Computed values

With PET-OMat-S (machine-learned potential), we obtain for orthorhombic tridymite (silicon dioxide) [C2221, orthorhombic] (ε_biax = -1.6% in the (100) plane) a V/N of 15 Å³/atom. Experimentally, unstrained SiO2 (C2221) has a volume of 15.08 Å³/atom (diffraction).